Simulation summary

## monoclinic ordered MoS₁.₅Se₀.₅ in Cm, no. 8, freestanding sheet, N = 2 layers
rev-vdW-DF2 results
remark: doubtful
ionization potential: 5.96 eV

## rhombohedral WTeO₆ in R3̄, no. 148, (101̄0) surface plane, 7.3 Å thick film
DFT (PBEsol) results
ionization potential: 7.90 eV

## SnGeO4 in P-421m, (100) surface, 4.7 Å film
hybrid DFT (HSE06) results
ionization potential: 9.69 eV

## monoclinic Sb₂OS₂ in C2/m, no. 12, freestanding sheet, 1 ML
HSE06@PBE results
ionization potential: 5.85 eV

## In5P2AsSb2 in R3m, (11-20) surface, 4.4 Å film
DFT (r2SCAN) results
ionization potential: 5.30 eV

## α-PbO2-type GeO₂, (001) surface plane, 9.6 Å thick film
RPBE results
ionization potential: 7.39 eV

## Na5LiC6 in Imm2, (010) surface, 6.1 Å film
WC results
ionization potential: 4.43 eV

## stishovite (SiO2) in P42/mnm, (100) surface, 6.3 Å film
HSE06@PBE results
ionization potential: 10.09 eV
measured: SiO2 (amorphous): ionisation energy 9.4 eV

## CdZn3O4 in P3m1, (11-20) surface, 5.0 Å film
DFT (PBE) results
ionization potential: 5.91 eV

## monoclinic HfMoN₂O₂ in C2/m, no. 12, (001) surface plane, 13.0 Å thick film
DFT (PBEsol) results
ionization potential: 7.05 eV

## 3R-AgInO₂, (112̄0) surface plane, 9.8 Å thick film
DFT (r2SCAN) results
ionization potential: 5.21 eV

## tetragonal Sr₂HfZrO₆ in I4/m, no. 87, (100) surface plane, 5.8 Å thick film
DFT (r2SCAN) results
ionization potential: 5.50 eV

## SnS2 in I-42d, (110) surface, 7.8 Å film
HSE06@PBE results
ionization potential: 7.27 eV
measured: SnS2 (P-3m1): ionisation energy 6.44 eV (single crystal, 300 K, slight surface contamination, possible band bending, XPS)

## WSeTe, freestanding sheet
DFT (PBE) results
remark: doubtful
ionization potential: 4.60 eV

## SiP, sheet
LAK results
ionization potential: 6.21 eV

## fluorite CeO₂, (111) surface plane, 6.3 Å thick film
DFT (r2SCAN) results
ionization potential: 6.49 eV
measured: CeO2 (Fm-3m): ionisation energy 7.7 eV (film, (111) face, photoelectron spectroscopy)

## In2Ga3As4Sb in R3m, (11-20) surface, 8.4 Å film
DFT (r2SCAN) results
ionization potential: 5.09 eV

## PbSnSeS, freestanding sheet
DFT (r2SCAN) results
remark: doubtful
ionization potential: 4.09 eV

## orthorhombic Sc₂GaN₃ in Immm, no. 71, (010) surface plane, 6.8 Å thick film
DFT (PBEsol) results
ionization potential: 4.06 eV

## rhombohedral ScInO₃ in R3̄, no. 148, (112̄0) surface plane, 10.7 Å thick film
hybrid DFT (HSE06) results
ionization potential: 7.50 eV

## In4GaP2As3 in R3m, (11-20) surface, 6.3 Å film
PBE+D3 results
ionization potential: 5.03 eV

## zinc blende Sn₀.₅Ge₀.₅, (110) surface plane, 11.0 Å slab, dangling bonds saturated with H
DFT (PBEsol) results
ionization potential: 4.40 eV

## orthorhombic Sb₂Se₃ in Pnma, no. 62, freestanding sheet, N = 2 layers
r2SCAN+D4 results
ionization potential: 5.13 eV
measured: Sb2Se3 (orthorhombic, Pbnm setting, Pnma): ionisation energy 5.13 eV ((100) face, XPS valence band edge and secondary electron cut-off)

## Ba6SiGeI4 in Fdd2, (010) surface, 7.1 Å film
HSE06@PBE results
ionization potential: 2.80 eV